Calculated properties

With r2SCAN, we obtain for rhombohedral Tl4(TeO3)3(10-11) in R3, rhombohedral a surface energy of 0.20 J/m².
With HSE06, we obtain for orthorhombic BaInH5 in Pna21, orthorhombic a net magnetic moment of 0.00 μB per atom.
With r2SCAN+U, we obtain for orthorhombic FeVF4 in Cmmm, orthorhombic a bulk modulus of 109 GPa.
Calculations on BaMoO4 in P21/c with r2SCAN+U yield a volume of 17.6 Å³ per atom. In the lab, BaMoO4 (I41/a) shows a volume of 16.67 Å³/atom (298 K, diffraction).
Calculations on tetragonal Rb2AgVSe4 in P42/nnm, tetragonal with r2SCAN+rVV10 yield a density of 4.69 g/cm³, an energy above competing phases of 69 meV/atom and a cohesive energy of 3.51 eV/atom.
With r2SCAN, we obtain for tetragonal AuO in P42/mmc, tetragonal a shear modulus of 11 GPa and a Young's modulus of 31 GPa.
With r2SCAN, we obtain for hexagonal TiNbVB6 in P-6m2, hexagonal (remark: the magnetic order is undecided) a net magnetic moment of 0.00 μB per atom.
With a learned potential, harmonic, on a structure that the potential relaxed and DFT didn't, we obtain for Na9CoGe6O18 in R3 a lowest optical phonon at Γ (negative if imaginary) by a learned potential of 46 cm⁻¹, a highest phonon at Γ without the LO shift by a learned potential of 918 cm⁻¹, a lowest phonon among the waves that double the cell (negative if imaginary) by a learned potential of -108 cm⁻¹, a most imaginary phonon (negative, or 0 if there is none) by a learned potential of -108 cm⁻¹ and a top of the phonon spectrum by a learned potential of 943 cm⁻¹.
Calculations on Cs8AuIn8Ga3 in R-3c with r2SCAN yield a bulk modulus of 12 GPa.
With r2SCAN, we obtain for rhombohedral GdAu3O6(02-21) in R-3, rhombohedral a surface energy of 0.96 J/m².
Calculations on VClF2 in C2/m (temperature: 300) with Boltzmann equation in r2SCAN+U+rVV10 yield a mean width of the phonons, as a share of their frequency, in r2SCAN+U with dispersion forces at 300 K of 3.6 % and a share of the lattice thermal conductivity that is tunnelling between modes at 300 K by the Boltzmann equation in r2SCAN+U of 6.66 %.
Calculations on MgS in P63mc with DD-r2SCANH yield a computed band gap of 5.69 eV.
Calculations on cubic LaNiSb(210) in F-43m, cubic (no spin) with r2SCAN yield a surface energy of 1.00 J/m².
With r2SCAN, we obtain for triclinic gallium vanadate in P-1, triclinic (temperature: 300) a lattice thermal conductivity in its best direction at 300 K by the Boltzmann equation in r2SCAN of 4.76 W/(m K), a mean lattice thermal conductivity with one isotope of each element at 300 K by the Boltzmann equation in r2SCAN of 4.29 W/(m K), a share of the heat-carrying phonons' scattering that is by four-phonon collisions at 300 K by the Boltzmann equation in r2SCAN of 9.7 %, a free path beyond which half of the heat is carried at 300 K by the Boltzmann equation in r2SCAN of 48.2 nm, a lattice thermal conductivity along a at 300 K by the Boltzmann equation in r2SCAN of 4.56 W/(m K) and a lattice thermal conductivity along b at 300 K by the Boltzmann equation in r2SCAN of 4.17 W/(m K).
With r2SCAN, we obtain for cubic LuZrCo4 in F-43m, cubic a bulk modulus of 143 GPa.
Calculations on cubic WTeI in F-43m, cubic with r2SCAN+rVV10 yield a net magnetic moment of 0.00 μB per atom.
With r2SCAN, we obtain for KLuMg6Se2S6 in P-3m1 a net magnetic moment of 0.00 μB per atom.
Calculations on rhombohedral AlB in R-3m, rhombohedral with r2SCAN yield a volume of 10.5 Å³ per atom.
Calculations on orthorhombic HoScNi(210) in Pnma, orthorhombic (no spin) with r2SCAN yield a surface energy of 1.28 J/m².
With derived from AMSET without the carriers' screening of phonons (r2SCAN's bands fitted to HSE06's, with spin-orbit coupling), and from the phonons' Boltzmann equation (r2SCAN+rVV10), we obtain for cubic Mg3HgSe4 in P-43m, cubic a peak figure of merit with electrons at 900 K for the lattice scaled from 300 K of 0.3.
With r2SCAN+U, we obtain for tetragonal Pb2MoO4 in P-421c, tetragonal a largest atomic moment of 1.07 μB, a magnetisation of 0.00 T and a lead of parallel spins over the best other order of -9 meV per magnetic atom.
With HSE06, we obtain for monoclinic Rb2BeSnTe4 in C2/c, monoclinic a computed band gap of 1.12 eV.
Calculations on triclinic Y4CoGa3W4O24 in P1, triclinic with r2SCAN+rVV10 yield a density of 7.18 g/cm³, an energy above competing phases of -4 meV/atom and a cohesive energy of 6.47 eV/atom.
Calculations on orthorhombic SnIF in Pmn21, orthorhombic with r2SCAN yield a net magnetic moment of 0.00 μB per atom.
With r2SCAN, we obtain for cubic Zr3NiAl2N in Fd-3m, cubic (spin-orbit: if heavy) a resistivity at 300 K of a square wire 8 nm wide in r2SCAN, with any correction for spin-orbit coupling of 136.6 μΩ cm.
With r2SCAN, harmonic, we obtain for hexagonal ScW2C3 in P63/mmc, hexagonal a lowest optical phonon at Γ (negative if imaginary) by r2SCAN of 64 cm⁻¹, a highest phonon at Γ without the LO shift by r2SCAN of 749 cm⁻¹, a lowest phonon among the waves that double the cell (negative if imaginary) by r2SCAN of 38 cm⁻¹, a most imaginary phonon (negative, or 0 if there is none) by r2SCAN of 0 cm⁻¹, a top of the phonon spectrum by r2SCAN of 749 cm⁻¹ and a mean phonon frequency by r2SCAN of 413 cm⁻¹.
Calculations on tetragonal KBa2V4Si2N11 in P4bm, tetragonal with an optimally tuned hybrid (PBE-based, with a spin-orbit correction) yield a computed excess of the least direct gap over the band gap, by the optimally tuned hybrid of 0.23 eV.
With Boltzmann equation in PET-MAD, on a structure that the potential relaxed and DFT didn't, we obtain for cubic TiPtGe in F-43m, cubic (temperature: 300) a mean lattice thermal conductivity at 300 K by the Boltzmann equation in a learned potential of 26.83 W/(m K), a lattice thermal conductivity in its best direction at 300 K by the Boltzmann equation in a learned potential of 26.83 W/(m K), a lattice thermal conductivity in its worst direction at 300 K by the Boltzmann equation in a learned potential of 26.83 W/(m K), a ratio of the best direction's lattice thermal conductivity to the worst's at 300 K by the Boltzmann equation in a learned potential of 1.00, a mean lattice thermal conductivity with one isotope of each element at 300 K by the Boltzmann equation in a learned potential of 27.58 W/(m K) and a mean width of the phonons, as a share of their frequency, at 300 K by the Boltzmann equation in a learned potential of 0.46 %.
Calculations on BeTe in P63mc with r2SCAN+rVV10 yield a bulk modulus of 61 GPa. When BeTe (F-43m) is measured, the bulk modulus is 66.8 GPa.
With r2SCAN, we obtain for monoclinic SnBrF in P21, monoclinic a volume of 27.9 Å³ per atom.
Calculations on monoclinic Na2PbNiO4 in C2/c, monoclinic with r2SCAN+U yield a formation energy of -1.44 eV per atom.
Calculations on monoclinic diphosphorus trisulfide in C2, monoclinic with r2SCAN+rVV10 yield a net magnetic moment of 0.00 μB per atom.